DFT results

Compound	Symmetry	System	Method	Remark	Result	lab value
Ba$_2$Cu$_3$O$_6$Tm	P4/mmm, No. 123	(101) face, thickness t = 3.6 Å	PBEsol	-	calculated electronic band gap 0.00 eV	-
B$_4$TaW$_2$	Immm, No. 71	neutral interstitial hydrogen ($\mathrm{H_{i}}$), supercell of 35 atoms	HISS	-	electronic density of states near the Fermi level (within about 0.4 eV) 0.252 states/eV per atom	-
Rb2TeO2F4	I4/m	neutral F vacancy, 36-atom cell	HSE06	-	calculated widest band gap in the vicinity of the Fermi level 2.499 eV; calculated energy gap between occupied and unoccupied states 2.499 eV; total spin moment m$_s$ of the cell 1 μ_B; largest single-site spin moment (m$_{max}$) 0.306 μ_B	-
BaZnCl4	Pbcn	-	r2SCAN+D4	-	average volume per atom 28.3 Å3/atom	volume = 28.37 Å³/atom (diffraction)
CoV$_{10}$	C2/m, No. 12	(110) face, thickness t = 7.7 Å	r²SCAN	-	surface energy per unit area 3.02 J m-2	-
ordered ScSe$_{0.5}$S$_{0.5}$	R3m, No. 160	neutral interstitial carbon ($\mathrm{C_{i}}$), 52-atom cell, chemical potentials of the pure elements	HSE06	doubtful: it includes the strain energy of another functional's geometry	E$_f$ 2.87 eV	-
ordered AlP$_{0.5}$Sb$_{0.5}$	I$\bar{4}$2d, No. 122	(110) face, thickness t = 6.2 Å	LDA	doubtful: the gap is so narrow that the bands may be crossed or inverted	calculated electronic band gap 0.09 eV	-
L21 Cu$_2$GaSc	-	hafnium incorporated on the scandium sublattice ($\mathrm{Hf_{Sc}}$), 1 out of 8	MACE-MPA-0 (machine-learned potential)	-	ΔE$_{sub}$ 0.31 eV	-